DFT results

* beta-iron monoboride (space group Pnma, No. 62): B3LYP formation enthalpy -0.08 eV/atom; vs expt.: formation enthalpy -71.13 kJ/mol, or -0.3686 eV/atom (298 K)
* C54 TiSi2 (space group Fddd): optB86b-vdW shear modulus (isotropic average) 113 GPa, orientation-averaged Young's modulus 269 GPa, Poisson's ratio (polycrystalline average) 0.189, elastic tensor component C11 311 GPa, elastic tensor component C12 28.6 GPa, elastic tensor component C13 85.1 GPa; vs expt.: shear modulus 116.9 GPa (single crystal, Hill average of Nakamura's measured elastic constants), Young's modulus 258.9 GPa (293 K), Poisson's ratio 0.24
* Cs₂NaBiCl₆ (caesium sodium bismuth chloride) (space group Fm3̄m, No. 225): revTPSS formation enthalpy -1.67 eV/atom
* Cu3SbSe4 (space group I-42m): HSE06 bulk modulus B 59 GPa
* defect chalcopyrite zinc selenogallate: r²SCAN formation enthalpy -0.77 eV/atom
* chalcopyrite zinc tin diarsenide (space group I4̄2d, No. 122): r²SCAN cohesion energy 2.86 eV/atom
* ZrGeTe4 (space group Cmc21), on the r2SCAN+rVV10 structure: G0W0@r2SCAN, plus r2SCAN's shift by spin-orbit coupling computed band gap 0.68 eV; vs expt.: band gap 0.5 eV (photoresponse onset)
* monoclinic digallium trisulfide (space group Cc, No. 9): r2SCAN0 formation enthalpy -0.89 eV/atom; vs expt.: formation enthalpy -122.8 kcal/mol (298 K)